Simulation summary

With PET-MAD-S 1.6 (machine-learned potential), we obtain for B19 TiPd (Pmma) (-1.2% biaxial strain in the (100) plane) a cell volume per atom of 15.2 A^3/atom. Measurements on unstrained TiPd (Pm-3m) find a volume of 16.08 Å³/atom (diffraction).
Calculations on Cs2NaAsBr6 (Fm-3m) with r²SCAN+D3(BJ) (remark: doubtful: it includes the strain energy of another functional's geometry) yield an E_form of -1.59 eV/atom.
Calculations on black phosphorus (P) (-2.25% uniaxial strain along [100]) with r²SCAN+D4 yield a cell volume per atom of 19.6 A^3/atom. Measurements on unstrained P (Cmce) find a volume of 19.03 Å³/atom (293 K, diffraction).
Calculations on Hg₂Zn₃Se₅ (R3m) with GGA-PBEsol (remark: doubtful) yield a κ_ph ∥ c at 300 K of 0.376 W/m-K.
With r²SCAN, we obtain for Zr₃Nb₃C₄ (C2) an average Nb-site bond length (4 nearest neighbors) of 2.250 Å.
Calculations on In₃GaSeS₃ (Pm) (-3% biaxial strain in the (001) plane) with r²SCAN (remark: without LO-TO splitting) yield a highest phonon wavenumber at q = 0 (without LO–TO splitting) of 342 cm⁻¹.
Calculations on HfAsSb (P4/nmm) with HSE yield a bulk modulus B of 102 GPa.
Calculations on CaPdBi (F-43m) with rSCAN yield a N(E) within ~0.2 eV of E_F of 0.684 states/eV per atom and an average v_F of 4.965 10⁵ m/s.
With PET-OMat-S (machine-learned potential), we obtain for MgRh2 (Fd-3m) a softest optical mode frequency at q = 0 (negative if unstable) of 38.11 cm⁻¹.
Calculations on CsRbCdSnCl₆ (R3) with GGA-PBEsol yield an E_form of -1.51 eV/atom.
Calculations on TlInZnSiTe4 (I222) with r²SCAN yield an average distance from In to its 10 nearest neighbors of 3.572 Å.
Calculations on MgAcSiBr (R-3m) (on the lattice of MgAcGeBr) with rVV10 yield a softest optical mode frequency at q = 0 (negative if unstable) of 35.98 cm⁻¹.
Calculations on Na₂CdSnTe₄ (I-4) with r²SCAN+D3(BJ)-ATM yield an average ε_∞ of 5.751 and a zero-frequency electronic refractive index (directional average) of 2.398.
With r²SCAN, we obtain for NbWMo2 (Imm2) an electron-phonon coupling strength λ of 0.239 and an electron MFP at 300 K of 20.22 nm.
Calculations on NbCrN (P4/nmm) (+2% uniaxial strain along [001], other dimensions held) with r²SCAN+SOC yield a N(E) within ~0.2 eV of E_F of 0.361 states/eV per atom, an E(ε) − E(0) of 6.499 meV per atom and a stress along the uniaxial loading direction (positive for tension) of 8.938 GPa.
With r²SCAN, we obtain for ZrNbN₂ (Pmmn) a crystal density of 7.734 g/cm^3, an average distance from each atom to its closest neighbor of 2.226 Å, a unit-cell parameter a of 3.176 Å, a lattice constant b of 4.512 Å, a unit-cell edge length c of 6.357 Å and an average Nb-site bond length (6 nearest neighbors) of 2.245 Å.
With MACE-MPA-0 (machine-learned potential), we obtain for CaLa₂CrO₆ (R-3) a softest optical mode frequency at q = 0 (negative if unstable) of 70.91 cm⁻¹.
With DFT-LDA, we obtain for Hf₂RhPt₃ (P4mm) a N(E) within ~0.2 eV of E_F of 0.813 states/eV per atom.
With SCAN, we obtain for Nb4Ru (R-3m) a computed E_gap of 0.00 eV.
Calculations on Hg₂Zn₂STe₃ (Pm) (at 2 GPa) with GGA-PBEsol yield a cell volume per atom of 27.7 A^3/atom.
Calculations on Pt2Si (I4/mmm) (+2% uniaxial strain along [001]) with r²SCAN yield a strain averaged over the two transverse directions of -0.576 %.
With PET-OMat-S (machine-learned potential), we obtain for K₄SiCN₄ (C2/m) (remark: doubtful: the cell and its end members may not have kept one structure) an E_mix (ref. K₂CN₂ and K₂SiN₂, both C2/m) of 22.97 meV per atom.
With MACE-MPA-0 (machine-learned potential), we obtain for BaSrHfPtO6 (Cm) an E_form of -2.59 eV/atom.
Calculations on TaNbV₂O₁₀ (Amm2) with PET-OMat-S (machine-learned potential) yield a cell volume per atom of 16.2 A^3/atom.
Calculations on xenotime-type lutetium phosphate (-3% uniaxial strain along [001]) with GGA-PBEsol yield an E(ε) − E(0) of 11.03 meV per atom and a stress along the uniaxial loading direction (positive for tension) of -10.54 GPa.
Calculations on BaNiSn₃ (I4mm) (-1% biaxial strain in the (001) plane) with PET-OMAD-S (machine-learned potential) yield an E(ε) − E(0) of 1.458 meV per atom and a mean in-plane stress σ_∥ (positive = tensile) of -0.996 GPa.
Calculations on SrMg2PAs (P3m1) with GGA-PBEsol yield an elastic-constant Debye temperature T_D of 392.6 K.
With r²SCAN, we obtain for Sr₃Ag₂Cd₂P₄ (P-3m1) a softest optical mode frequency at q = 0 (negative if unstable) of 47.11 cm⁻¹.
Calculations on YTeBr (Pmmn) (+2% biaxial strain in the (001) plane) with evGW0@PBEsol yield a computed E_g (direct) of 2.881 eV.
With r²SCAN+D3(BJ), we obtain for RbTlCuAuI₄ (C2) (-0.5% uniaxial strain along [100]) a computed E_gap of 2.49 eV.
With GGA-PBEsol, we obtain for La₄Cd₃Ga (R-3m) a cell volume per atom of 28.0 A^3/atom.
With r²SCAN, we obtain for Na2LaScSeS3 (Pm) (+2% biaxial strain in the (010) plane) a softest optical mode frequency at q = 0 (negative if unstable) of 58.86 cm⁻¹, an average ε_∞ of 5.226 and a zero-frequency electronic refractive index (directional average) of 2.286.